[r²SCAN0] tetragonal HgF (I4/mmm, No. 139): computed energy band gap = 3.26 eV
[PBE] beryl (Be3Al2Si6O18): high-frequency dielectric constant = 2.54
[HSE06] B3 BeSe: mean atomic volume = 17.1 Å^3/atom
[mTASK] russellite Bi2WO6, on the r2SCAN structure: computed smallest valence-to-conduction band separation at the same k-point = 3.09 eV
[r²SCAN+D3] monoclinic Na2In2GeSe6 (Cc, No. 9): a-axis lattice constant = 12.722 Å, b = 8.081 Å, c-axis length = 12.824 Å, ∠(a, c) = 108.93 degrees
[MS2] rock-salt KCl (Fm-3m): a-axis lattice constant = 6.291 Å; vs experimental value: a = 6.29 Å (face-centered cubic, powder)
[r²SCAN with its own U and V] FeI2 (P-3m1), on the r2SCAN+U+rVV10 structure: spin moment at the Fe site = 3.73 Bohr magnetons; vs experimental value: ordered moment = 3.7 μB (for Fe)
[r²SCAN+rVV10] PbF2 (Fm-3m): static dielectric constant = 26.9; vs experimental value: static permittivity = 29 (fluorite, single crystal, 298 K)
[HSE06+D3] rhombohedral Ba3Cr2O8 (R-3m, No. 166): computed smallest valence-to-conduction band separation at the same k-point = 2.17 eV
[PBE0] TlSe-type TlInSe2: C33 = 78.6 GPa, C44 = 9.9 GPa, C66 = 10.1 GPa; vs experimental value: C33 = 83.54 GPa (single crystal, ultrasonic pulse-echo overlap), C44 = 11.88 GPa (single crystal, ultrasonic pulse-echo overlap), C66 = 11.24 GPa (single crystal, ultrasonic pulse-echo overlap)
[PBE] anglesite (PbSO4) (Pnma): a-axis lattice constant = 8.583 Å, b = 5.535 Å, c-axis length = 7.143 Å; vs experimental value: a = 8.48 Å (synchrotron powder XRD, on the paper's own axes)
[vdW-DF-cx] tetragonal TlGaTe2 (I4/mcm, No. 140): ΔHf = -0.34 eV atom⁻¹